Simulation summary

| compound | symmetry | case | expt. | method | remark | result |
|---|---|---|---|---|---|---|
| Ta2W3Mo2 | #12 | - | - | AM05 | - | density of states within about 0.4 eV of the Fermi level 0.541 states/eV per atom |
| Hf2TiN (010) | #71 | 4.1 Å film | - | PBEsol | - | work function 3.38 eV |
| KCeSiS4 | #4 | - | a = 6.52, b = 6.598, c = 8.692 Å (powder diffraction, on the paper's own axes) | PBEsol | - | lattice constant a 6.443 Å; lattice constant b 6.545 Å; lattice constant c 8.660 Å; β of the conventional cell 107.6 ° |
| LaTlInBiSe4 | #10 | - | - | r2SCAN | - | density 6.565 g/cm³; mean distance to the nearest neighbour 3.064 Å; lattice constant a 7.513 Å; lattice constant b 4.332 Å; lattice constant c 8.039 Å; β of the conventional cell 108.1 ° |
| Ga2TeS | #164 | nanosheet, 4 layers | - | r²SCAN+D3(BJ) | - | ionization energy 5.54 eV |
| VMoO5 | #85 | - | ordered moment 0.41 μB (for V, 2 K, neutron powder diffraction) | r2SCAN | doubtful | largest spin moment on one atom 0.916 μB; median energy of the optical transitions 5.346 eV |
| WMo2VTe8 | P1 | neutral Te-on-Mo antisite (site 1 of 2), 24-atom cell, from the pure elements | - | PBEsol | doubtful: it includes the strain energy of another functional's geometry | formation energy 3.17 eV |
| MnRuCoGa | #216 | Ge substitutional on Ga, 1 in 8 | - | r2SCAN | doubtful | substitution energy -0.44 eV |
| ScAl4N5 | #119 | neutral Al vacancy (site 1 of 2), 50-atom cell, from the pure elements | - | PBEsol | - | formation energy 9.28 eV |
| K2TeSe3 | P21/c | (001) surface, 18.8 Å film | - | r2SCAN | - | electron affinity 3.36 eV |
| InGa2Sb3 (110) | #36 | 8.6 Å film | - | PBEsol | - | electron affinity 3.80 eV |
| La4Y3ScO12 | P-1 | - | - | r2SCAN | doubtful: it includes the strain energy of another functional's geometry | formation energy -3.83 eV/atom |